Simulation summary

Within SevenNet-0 (machine-learned potential), Sb substituting for Ge (Sb_Ge) in a sheet of GeCrTe₃ (on 1 of 6 sublattice sites) is found to have an energy of substitution of 0.2 eV.

MoSeS (C2/m) was studied in PBE+D3(BJ), where its calculated Eg^dir equals 1.335 eV.

As substituting for S (As_S) (next to 4 Cd) in Cd₅HgS₅Se (P31m, no. 157) (dopant: As, 20%) was studied in r2SCAN, where its a-axis length equals 7.245 angstrom, its cell length c equals 6.995 angstrom, its average bond length at the dopant site (4 nearest neighbors) equals 2.592 angstrom and its relative change in volume per atom equals 1.725 %.

Sb substituting for Ge (4-fold site) in γ-Ge3N4 (Fd-3m) (1 in 12) was studied in PBE, where its calculated largest energy gap near the Fermi level equals 1.018 eV and its calculated ε(lowest unoccupied) − ε(highest occupied) equals 0.000 eV.

Within PBE, ordered Ta₀.₅Nb₀.₅P (Cm, no. 8) is found to have a volume of 16 A^3/atom.

Within PBE+D3(BJ), Bi₂S₂BrCl (Pmn2₁, no. 31) is found to have a formation energy of -0.8 eV per atom.

Within r2SCAN, CdIn₂S₄ (cadmium indium sulfide) (I4̄, no. 82) is found to have a harmonic average of the effective mass of holes over crystal directions of 0.503 m₀. As measured, CdIn2S4 (Fd-3m) has a hole mass of 0.3 m_e.

Within HSE06@PBE, a sheet of HfSn2S5Se (Cm) (1 layer) is found to have an electron affinity χ of 5.3 eV.

Sr₂ZrTiO₆ (100) (I4/m, no. 87) (11.2 Å slab) was studied in r²SCAN+D3(BJ), where its IP equals 6.4 eV.

ordered AlP₀.₅As₀.₅ (P3m1, no. 156) was studied in r2SCAN, where its calculated Eg^dir equals 2.441 eV.

Within PBEsol, Hf₂ZrC₃ (Immm, no. 71) is found to have a volume of 12 A^3/atom.

F substituting for O (F_O) (next to 2 Ga) in InGaO₃ (R32, no. 155) (on 1 of 24 sublattice sites) was studied in PBEsol+D3(BJ) (remark: doubtful: it includes the strain energy of another functional's geometry), where its energy of substitution equals 0.0 eV.

rutile-type zirconia (001) (4.8 Å slab) was studied in HSE06@PBE, where its calculated band gap equals 4.4 eV. As measured, bulk ZrO2 (phase not stated) has a band gap of 5.6 eV (nominal reported gap).

Within PBE+D3(BJ), a neutral interstitial O atom (Oᵢ) in ordered Ga₀.₄Al₀.₆Sb (R3m, no. 160) (relative to the pure elements, supercell of 30 atoms) (remark: doubtful: it includes the strain energy of another functional's geometry) is found to have an energy of formation of -2.5 eV.

Within HSE03, In substituting for Ga (In_Ga) in ordered Ga₀.₂₅Al₀.₇₅N (P3m1, no. 156) (on 1 of 4 sublattice sites) is found to have a calculated largest energy gap near the Fermi level of 3.867 eV and a calculated ε(lowest unoccupied) − ε(highest occupied) of 3.867 eV. Experimentally, Ga0.25Al0.75N (alloy, wurtzite, P63mc) has a band gap of 5.25 eV (film, 300 K, deep-UV photoluminescence).

Within PBE0@PBE, P substituting for O in AlOCl (Pmmn) (1 in 8) is found to have a calculated largest energy gap near the Fermi level of 3.287 eV, a calculated ε(lowest unoccupied) − ε(highest occupied) of 1.861 eV, a total spin moment per cell of 1 Bohr magnetons and a largest on-site spin moment of 0.251 Bohr magnetons.

Within PBE+D3(BJ), Bi₃SbTe₆ (Pm, no. 6) is found to have a density of 7.491 g/cm3, a mean nearest-neighbour (NN) spacing of 3.061 angstrom, an a-axis length of 7.548 angstrom, a lattice parameter b of 4.345 angstrom, a cell length c of 10.52 angstrom and a β (conventional cell) of 103.4 deg.

A neutral Al interstitial (Alᵢ) in Sc₂GaAlO₆ (R3, no. 146) (40 atoms/cell) was studied in PBEsol, where its total spin moment per cell equals 1 Bohr magnetons and its largest on-site spin moment equals 0.131 Bohr magnetons.

In4S4TeSe (P1) was studied in PBE, where its formation energy equals -0.4 eV per atom.

The (100) surface of HfTiGe2Si2 (C2) (6.6 Å film) was studied in PBE, where its work function equals 4.1 eV.

Within LDA, Mg substituting for In (Mg_In) in In₃ScAl₂N₆ (P31m, no. 157) (on 1 of 9 sublattice sites) (remark: doubtful: it includes the strain energy of another functional's geometry) is found to have an energy of substitution of 0.0 eV.

PbSn (001) (Pmma, no. 51) (13.4 Å slab) was studied in PBEsol, where its density of states N(E) averaged over approximately EF ± 0.2 eV equals 0.712 states/eV per atom.

An isolated sheet of ordered MoTe₁.₅S₀.₅ (Cm, no. 8) (1L) was studied in LDA (remark: doubtful), where its electron affinity χ equals 4.4 eV.

An isolated sheet of HfSnS₂Se₂ (Pm, no. 6) (2 layers thick) was studied in PBE+D3(BJ) (remark: doubtful), where its work function equals 5.8 eV.

Within PBEsol, beta-silicon nitride (0001) (5.8 Å slab) is found to have an IP of 6.2 eV.

An isolated sheet of SbBr₃ (antimony tribromide) (C2/m, no. 12) (1L) was studied in vdW-DF, where its cleavage energy equals 0.2 J/m².

An isolated sheet of CuSnO₂ (P4mm, no. 99) (2 layers thick) was studied in PBE+D3(BJ) (remark: doubtful: the k-mesh, or the interpolation on it, may be too coarse), where its work function equals 5.0 eV.

ferroelectric LiTaO3 (R3c) was studied in MACE-MPA-0 (machine-learned potential), where its polycrystalline shear modulus in the Voigt-Reuss-Hill approximation equals 83.36 GPa, its Young's modulus (Voigt–Reuss–Hill average) equals 202.3 GPa, its elastic tensor component C11 equals 217.6 GPa, its elastic tensor component C12 equals 48.08 GPa, its elastic tensor component C13 equals 73.44 GPa and its elastic tensor component C33 equals 239.8 GPa. Experiment gives LiTaO3 (R3c) a shear modulus of 92.02 GPa (trigonal, 298 K, Hill average of single-crystal elastic constants), a Young's modulus of 200 GPa (approximate value), a C11 of 233 GPa (296 K, ultrasonic velocities), a C12 of 47 GPa (single crystal, 298 K, constant field), a C13 of 80 GPa (trigonal, single crystal, 293 K, ultrasonic) and a C33 of 279.8 GPa (single crystal, constant electric field).

Within PBEsol, Li₄PH (I4₁/a, no. 88) is found to have a bulk modulus of 31 GPa.

Within LDA, orthorhombic platinum silicide (Pnma, no. 62) is found to have an a-axis length of 5.570 angstrom, a lattice parameter b of 3.599 angstrom, a cell length c of 5.891 angstrom, a density of 12.55 g/cm3, a mean nearest-neighbour (NN) spacing of 2.413 angstrom and a minimum distance between any two atoms of 2.413 angstrom. As measured, PtSi (Pnma) has a = 5.61, b = 3.6, c = 5.95 Å (powder, X-ray diffraction, on the paper's own axes) and a density of 12.4 g/cm³ (orthorhombic, 298 K).

Within PBEsol, TiNbCu₄ (110) (Amm2, no. 38) (3.8 Å slab) is found to have a mean nearest-neighbour (NN) spacing of 2.444 angstrom, a film thickness t from the outermost nuclear positions of 2.956 angstrom and a minimum distance between any two atoms of 2.429 angstrom.

wurtzite-derived Zn₃WN₄ was studied in rev-vdW-DF2, where its electron effective mass equals 0.82 m₀.